First-principles data

- Ca2Co3Ge2 (No. 51): DFT (PBE) volume 18 Å³ per atom
- B5AlN4P2 (No. 146), -1% (0001) biaxial strain: DFT (PBEsol) volume 9 Å³ per atom
- pyrite PtN2, +0.5% uniaxial deformation along [001]: HSE06 hybrid DFT volume 9 Å³ per atom
- C30H32N2O2 (No. 2), P = 1 GPa: PET-MAD-S 1.6+D3(BJ) (machine-learned potential) volume 8 Å³ per atom; vs experiment: C30H32N2O2 (P-1) at ambient pressure: volume = 9.14 Å³/atom (293 K, diffraction)
- C4H12Pb (No. 62): r2SCAN+rVV10 volume 10 Å³ per atom
- hexagonal W2N3, +1.2% uniaxial deformation along [0001]: HSE06+D3(BJ) volume 11 Å³ per atom
- InZrN2 (No. 123): r2SCAN meta-GGA volume 13 Å³ per atom
- Mo4GaSiC2 (P-6m2): r2SCAN meta-GGA volume 13 Å³ per atom
- CsUZrTe5 (No. 51): SevenNet-l3i5 (machine-learned potential) volume 37 Å³ per atom; vs experiment: volume = 34.21 Å³/atom (153 K, diffraction)
- CaBeAsH (No. 156): HSEsol volume 14 Å³ per atom
- KGaSiS4 (No. 82): r2SCAN meta-GGA volume 25 Å³ per atom
- TiCr2NbO8 (No. 21), P = 4.5 GPa: DFT (PBEsol) volume 11 Å³ per atom
- ThSi2-type YSi2 (No. 141), +0.5% (110) biaxial strain: vdW-DF3-opt2 volume 19 Å³ per atom; vs experiment: unstrained YSi2 (P6/mmm): volume = 17.53 Å³/atom (diffraction)
- UFe4Si4 (No. 87), +2.4% (001) biaxial strain: DFT (PBEsol) (remark: not the ground state) volume 14 Å³ per atom
- MnAl (No. 123): DFT-LDA volume 12 Å³ per atom
- CaTiSeO6 (No. 163): r2SCAN meta-GGA volume 12 Å³ per atom
- EuPtAl2 (No. 63): MACE-MPA-0 (machine-learned potential) volume 21 Å³ per atom
- C16H10HgN4O2 (P-1), at 4.5 GPa: r2SCAN+D3(BJ) volume 9 Å³ per atom; vs experiment: C16H10HgN4O2 (P-1) at ambient pressure: volume = 10.44 Å³/atom (85 K, diffraction)
- Sb2STe2 (No. 10), -1% uniaxial deformation along [010]: PET-MAD-S 1.6+D3(BJ) (machine-learned potential) volume 30 Å³ per atom
- Co2ZrSi2 (No. 139), -3% uniaxial deformation along [100]: mBEEF volume 13 Å³ per atom
- MgHg2Be2Te5 (Imm2): DFT (PBEsol) volume 29 Å³ per atom
- MgZn3Hg2Te6 (C2), -1.6% biaxial strain in the (001) plane: DFT (PBEsol) volume 31 Å³ per atom
- Zr2IrRh3 (No. 166): DFT (PBEsol) volume 16 Å³ per atom
- NbPd6Cu (No. 38): DFT (PBEsol) volume 14 Å³ per atom
- ordered CuIn0.5Ga0.5SeTe (No. 5): SevenNet-l3i5 (machine-learned potential) volume 27 Å³ per atom
- Mg4Sc5Ni (No. 123): HSE06 hybrid DFT volume 22 Å³ per atom
- C6H8N2O3 (No. 15), P = 6 GPa: PET-OMAD-S+D3(BJ) (machine-learned potential) volume 7 Å³ per atom; vs experiment: C6H8N2O3 (C2/c) at ambient pressure: volume = 9.15 Å³/atom (120 K, diffraction)
- In5NAs2Sb2 (R3m): DFT (PBEsol) volume 28 Å³ per atom
- YPtMn (No. 51): PET-OMat-S (machine-learned potential) (remark: not the ground state; doubtful: it relaxed to a cell whose proportions differ from the given one's by over 8%) volume 20 Å³ per atom
- Y3Pd2Ga7 (R-3m): MACE-MPA-0 (machine-learned potential) volume 19 Å³ per atom
- Ta3Nb2CN4 (P3m1): HSE06 hybrid DFT volume 11 Å³ per atom
- TaCoNi2 (No. 38), +3% (001) biaxial strain: DFT (PBEsol) volume 12 Å³ per atom